When Mg2Zn3S4Te [R3m] (-0.75% biaxial strain in the (0001) plane) is calculated with LDA (remark: doubtful: the gap is so narrow that the bands may be crossed or inverted), the theoretical smallest direct gap is 0.128 eV.
We ran M06-SX on orthorhombic magnesium silicon nitride (ε_biax = +1.6% in the (001) plane) and found that its theoretical smallest direct gap is 6.067 eV. When MgSiN2 (Pna21) is measured, the smallest direct gap is 6.35 eV (film, optical transmittance).
We ran HSE12s on TiNiGe [Pnma] (uniaxial strain ∥ [010]: +1%) (remark: doubtful: the gap is so narrow that the bands may be crossed or inverted) and found that its theoretical smallest direct gap is 0.361 eV.
We ran HSE06 on magnesium cyanamide [Pnma] (under 3 GPa pressure) and found that its theoretical smallest direct gap is 5.741 eV.
When HgZn₃SeTe₃ [R3m] (under 2 GPa pressure) is calculated with r2SCAN, the theoretical smallest direct gap is 0.323 eV.
When Sc₂PbTiO₆ [R3] (ε_biax = +3.6% in the (0001) plane) is calculated with DD-r2SCANH, the theoretical smallest direct gap is 4.240 eV.
When Ba₂ZnTe₂F₂ [P4̄m2] (+1.12% [001]/[100] shear strain) is calculated with r2SCAN, the theoretical smallest direct gap is 1.953 eV.
When BaSrMgB₂S₆ [Cm] (ε_biax = +2% in the (100) plane) is calculated with r2SCANh, the theoretical smallest direct gap is 2.765 eV.
When HfTi2SiO8 [Cmm2] (at 1.5 GPa) is calculated with PBEsol0, the theoretical smallest direct gap is 4.119 eV.
We ran LDA on Rb₂PoI₆ [I4/m] and found that its theoretical smallest direct gap is 1.644 eV.
When Rb₂SBr₆ [Fm3̄m] is calculated with DD-r2SCANH, the theoretical smallest direct gap is 3.287 eV.
When MgLaCuP₂ [P3m1] (ε_biax = -2.4% in the (112̄0) plane) is calculated with HSE06, the theoretical smallest direct gap is 1.814 eV, the energy relative to the unstrained cell is 12.85 meV/atom and the mean in-plane stress, positive in tension is -4.278 GPa.
We ran HSE12 on Pb₄Zn₂Se₅Te [P3̄m1] (same cell size and shape as Pb₄Cd₂Se₅Te) and found that its theoretical smallest direct gap is 0.930 eV.
When Lu₂H₂ClI₃ [P3m1] is calculated with HSE06+D3, the theoretical smallest direct gap is 4.264 eV.
When 3R-molybdenum ditelluride (ε_biax = -1.5% in the (0001) plane) is calculated with GW (G₀W₀@r2SCAN), the theoretical smallest direct gap is 1.574 eV. Experimentally, unstrained MoTe2 (P63/mmc) has a smallest direct gap of 1.06 eV (spectroscopic ellipsometry).
We ran HSE03 on Ga₃P₂Sb [Imm2] and found that its theoretical smallest direct gap is 1.298 eV. In experiments on Ga3P2Sb (alloy, F-43m), the band gap is 1.65 eV (film).